Within hybrid DFT (HSE06), K2TiO3 in Cmcm is found to have a calculated band gap of 5.3 eV.

Within DFT (r2SCAN), cubic K$_2$SiF$_6$ in Fm-3m is found to have an ε(0) of 5.

L12 ScAl3 in Pm-3m was studied in PBEsol, fully quasi-harmonic, where its fully quasi-harmonic average linear thermal expansivity at 300 K using the PBEsol functional equals 13.7 ×10⁻⁶ K⁻¹. As measured, it has a linear thermal expansion coefficient of 16 10⁻⁶/K (polycrystal, 298 to 1173 K, push-rod dilatometry).

Within Boltzmann equation in PET-MAD (on a structure that the potential relaxed and DFT didn't), KLiS in P4/nmm (temperature: 300) is found to have a cutoff MFP giving half of the total lattice thermal conductivity at 300 K by the BTE with a machine-learned force field of 13.6 nm.

BaPtAl3 in I4mm was studied in DFT (r2SCAN), where its shear modulus equals 36 GPa and its modulus of elasticity in tension equals 94 GPa.

KSbSe$_2$ in C2/c was studied in r2SCAN+rVV10, where its electron band mass equals 0.50 m₀.

Within r2SCAN+rVV10, Cs$_2$KYCl$_6$ in Fm-3m is found to have a mass per unit volume of 2.97 g/cc, an energy above the convex hull of competing phases of 12 meV/atom and a cohesive energy of 4.01 eV per atom.

Within DFT (r2SCAN), MgSnF$_6$ in Fm-3m (remark: without LO-TO splitting) is found to have a highest optical phonon frequency at Γ of 661 1/cm.

Within PBEsol, harmonic, Cs$_2$AgYBr$_6$ in Fm-3m is found to have a PBEsol frequency of the softest cell-doubling mode (negative values denote imaginary modes) of -13 1/cm, a PBEsol maximum zone-center phonon frequency without the nonanalytic term of 195 1/cm, a maximum lattice vibrational frequency at the PBEsol level of 226 1/cm, a PBEsol minimum phonon frequency ω$_{min}$ (negative if imaginary, otherwise set to 0) of -16 1/cm, a lowest non-acoustic phonon frequency at Γ using the PBEsol functional (negative values denote imaginary modes) of -16 1/cm and an octahedral tilt frequency ω$_{tilt}$ (PBEsol, negative if imaginary) of -16 1/cm.

Within DFT (r2SCAN), LaCuZnP$_2$ in P3m1 is found to have a mass per unit volume of 5.66 g/cc, an energy above the convex hull of competing phases of -34 meV/atom and a cohesive energy of 4.13 eV per atom.

Within DFT (r2SCAN), Na$_2$Zn(CO$_3$)$_2$ in R-3m is found to have a calculated band gap of 3.4 eV.

Within DFT (r2SCAN), HgBeTe₂ in I4̄2d is found to have an E$_{form}$ of -0.3 eV per atom.

Cs$_2$SnF$_6$ in P-3m1 was studied in DFT (r2SCAN), where its total magnetic moment per atom equals 0.0 μB per atom.

Within hybrid DFT (HSE06), Ba$_2$LaNbO$_6$ in C2/m is found to have a calculated E$_g$^dir of 4.67 eV and a calculated band gap including spin-orbit coupling of 4.58 eV.

Within DFT (PBEsol), D019 MoRh$_3$ is found to have a room-temperature resistivity of 18 μΩ·cm.

Ba2BiScO6 in Fm-3m was studied in DFT (r2SCAN), where its ε$_∞$ equals 4.64, its frequency of the lowest Γ-point optical mode equals 35 1/cm and its maximum zone-center phonon frequency with LO-TO splitting equals 713 1/cm.

Within PET-OMAD, harmonic (on a structure that the potential relaxed and DFT didn't), A15 Mo$_3$Ir is found to have a lowest Γ-point optical phonon frequency from a machine-learned potential (negative if imaginary) of 90 1/cm, a highest Γ-point phonon frequency without LO-TO splitting (machine-learning potential) of 263 1/cm, a MLIP-predicted frequency of the softest cell-doubling mode (negative for an unstable mode) of 65 1/cm, a frequency of the most unstable phonon mode with a machine-learned interatomic potential (negative, or 0 if all modes are stable) of 0 1/cm, a MLIP maximum phonon frequency of 277 1/cm and an average vibrational frequency calculated with a machine-learned force field of 151 1/cm.

tetragonal Pt$_2$Si was studied in DFT (r2SCAN), where its Fermi velocity (RMS average) equals 11.64 10⁵ m/s.

ScPtSi in Pnma was studied in r2SCAN, from the Fermi surface, where its mean intraband plasma frequency equals 3.87 eV.